First-principles data

Calculations on F6HfNb (Fm-3m) with DFT-r2SCAN (remark: doubtful: a missing or small moment may come from starting with too little spin, or none) yield a cell volume per atom of 18 Å^3/atom.
With DFT-r2SCAN, we obtain for AcAlO4Sr (I4mm) a cell volume per atom of 13 Å^3/atom.
Calculations on CaBi2ZrO6 (R3) with r2SCAN0 yield a computed band gap E_g of 5.3 eV.
Experiment gives AgInSe2 (I-42d) a volume of 27.00 Å³/atom (diffraction). Calculations on chalcopyrite AgInSe2 with r2SCANh yield a cell volume per atom of 28 Å^3/atom.